First-principles data

| Compound | Case | Functional | Lattice constant a [Å] | Lattice constant c [Å] | Density [g/cm³] | Mean distance to the nearest neighbour [Å] | Shortest distance from Zn to its first shell of neighbours [Å] | Longest distance from Zn to its first shell of neighbours [Å] | lab value |
|---|---|---|---|---|---|---|---|---|---|
| L10 PtZn | at 6 GPa | DFT-PBE | 2.850 | 3.489 | 15.27 | 2.665 | 2.665 | 2.850 | PtZn (P4/mmm) at ambient pressure: a = 2.864, c = 3.51 Å (diffraction) |